According to r²SCAN, Ba2MgRh [R3m] has a DOS within ~0.2 eV of EF of 0.900 states/eV per atom, a mean Fermi speed of 2.994 10⁵ m/s, a Drude plasma energy ħω_p averaged over directions of 2.917 eV, a bare in-plane plasma frequency ωp,ab of 2.922 eV, a Drude plasma energy ħω_p along the c axis of 2.908 eV and an orientationally averaged ρλ figure of merit of 21.98 10⁻¹⁶ Ω m². According to r2SCAN+SOC, Mg3Sn2Te5 [C2/m] has a theoretical bandgap energy of 0.32 eV. At the vdW-DF-C09 level, CaZnSi [Cmcm] shows a theoretical bandgap energy of 0.00 eV. When CaMgAsO4F (C2/c) at ambient pressure is measured, the volume is 12.11 Å³/atom (diffraction). According to GGA-PBEsol, CaMgAsO4F [C2/c] (at 4 GPa) has a cell volume per atom of 11.6 A^3/atom. At the r²SCAN level, In5Ga2P3Sb4 [R3m] (remark: without LO-TO splitting) shows a highest optical phonon frequency at Γ of 318 cm-1. According to r²SCAN, Sn2AlTaO6 [R-3] has a heat of formation of -2.31 eV/atom. At the r2SCAN+D3(BJ) level, WSeTe [C2/m] ((100) biaxial strain, ε = -2%) shows a cell length a of 15.12 Å, a b lattice parameter of 3.289 Å, a c-axis lattice parameter of 6.110 Å, a calculated density of 9.303 g cm⁻³, an average nearest-neighbor distance ⟨dNN⟩ of 2.601 Å and a shortest center-to-vertex distance in the Te coordination polyhedron of 2.800 Å. At the MACE-MPA-0 (machine-learned potential) level, CdZn2In2O6 [R3m] (under an applied pressure of 2.5 GPa) (remark: without LO-TO splitting) shows a highest optical phonon frequency at Γ of 643 cm-1. According to SCAN, Zn3Al5 [Cmmm] has a DOS within ~0.2 eV of EF of 0.345 states/eV per atom. Measurements on La2S3 (Pnma) find a volume of 25.78 Å³/atom (diffraction). At the optB88-vdW level, La2S3 [C2/m] shows a cell volume per atom of 31.4 A^3/atom. According to GGA-PBEsol, Sc2SbBi [P63/mmc] (+0.5% biaxial strain in the (0001) plane) has a cell volume per atom of 25.7 A^3/atom. According to optB88-vdW, P2S3 [Pnma] has a hole conductivity effective mass (directional harmonic mean) of 0.701 m₀.